Q: What does r2SCAN give for cubic Mg₄LaY [F4̄3m] (-3% biaxial strain in the (110) plane)?
A: The density is 3.447 g cm⁻³, the average distance from each atom to its closest neighbor is 3.156 Å, the min. Mg–1NN distance is 2.971 Å, the maximum first-shell bond length around magnesium is 3.134 Å and the strain along the (110) plane normal is 2.130 %.

Task: estimate the PBEsol result for BaMg3O4 [Cmmm].
Answer: me* 0.28 mₑ

Q: What does PET-OMat-S (machine-learned potential) give for trigonal Li₃ScAs₂ [P3̄m1]?
A: The formation enthalpy is -0.91 eV per atom.

Q: What does optB88-vdW give for orthorhombic BaO₃ [Aea2] (at 5 GPa)?
A: The V/N is 15.5 Å3/atom.

Q: What does MACE-MPA-0 (machine-learned potential) give for trigonal Al₃BN₃Sb [P3m1] (remark: without LO-TO splitting)?
A: The highest Γ-point phonon frequency is 735 cm⁻¹.

Q: What does PBEsol give for cubic Rb₂CaMgF₆ [Fm3̄m]?
A: The G_Hill is 35.25 GPa, the Young's modulus (Voigt–Reuss–Hill average) is 88.86 GPa, the second-order elastic constant C11 is 121.5 GPa, the second-order elastic constant C12 is 31.90 GPa and the second-order elastic constant C44 is 30.02 GPa.

Q: What does HSE12 give for orthorhombic CdMg₃Te₄ [Pmm2]?
A: The calculated electronic band gap is 3.01 eV.
When CdMg3Te4 (alloy, F-43m) is measured, the band gap is 2.8 eV (film).

Q: What does HSE06 give for chalcopyrite NaPN2 [I-42d]?
A: The calculated minimum vertical band gap is 6.327 eV.

Task: estimate the WC result for hexagonal VSn [P6/mmm].
Answer: N(E) within ~0.2 eV of EF 0.868 states/eV per atom

Q: What does rev-vdW-DF2 give for Pt3TeS5 [Cm] (+1.5% uniaxial strain along [010])?
A: The N(E) within ~0.2 eV of EF is 0.131 states/eV per atom.

Task: estimate the r2SCAN+rVV10 result for monoclinic SbGaTe₃ [P2₁/m].
Answer: V/N 32.3 Å3/atom

Q: What does rVV10 give for monoclinic Ti₂HgCl₄ [C2/m]?
A: The bulk modulus K is 21 GPa.

Q: What does HSE06 give for trigonal TiV₂SiC₄ [P3m1]?
A: The bulk modulus K is 212 GPa.

Q: What does PET-MAD-S 1.6 (machine-learned potential) give for hexagonal SrPdTe [P6̄m2]?
A: The formation enthalpy is -1.32 eV per atom.

Q: What does r2SCAN give for rhombohedral NaNCO [R3̄]?
A: The lattice parameter a is 16.16 Å, the lattice parameter c is 5.664 Å, the density is 1.517 g cm⁻³ and the average distance from each atom to its closest neighbor is 1.493 Å.

Q: What does r2SCAN give for orthorhombic HfW₂Si₆ [C222]?
A: The V/N is 14.1 Å3/atom.

Q: What does r2SCAN give for Mg2AgZn3 [R-3m]?
A: The frequency of the lowest Γ-point optical mode (negative values denote imaginary frequencies) is 66.42 cm⁻¹.

Q: What does HSE06 give for monoclinic nickel metaphosphate [C2/m]?
A: The total magnetic moment per atom is 0.22 Bohr magnetons per atom.

Q: What does r2SCAN give for monoclinic Cs₄Sn₄Br₅Cl₇ [Pm] (remark: doubtful)?
A: The me* is 0.83 mₑ.

Q: What does PET-OMat-S (machine-learned potential) give for 2H-YCuO₂?
A: The V/N is 15.6 Å3/atom.

Q: What does r2SCAN give for rhombohedral In₂Al₃P₄As [R3m]?
A: The calculated minimum vertical band gap is 1.506 eV.

Task: estimate the LDA result for tetragonal LaScGa₂ [P4/mmm] (-1% uniaxial strain along [001]).
Answer: N(E) within ~0.2 eV of EF 0.593 states/eV per atom, Fermi-surface average of vF 3.664 10⁵ m/s, elastic strain energy 0.617 meV/atom and σ (uniaxial, tension positive) -0.889 GPa

Q: What does HISS give for monoclinic Zn₄SSe₂Te [C2/m]?
A: The calculated electronic band gap is 0.00 eV.

Q: What does r2SCAN give for tetragonal Cs₂TeCl₄I₂ [I4/m]?
A: The formation enthalpy is -1.38 eV per atom.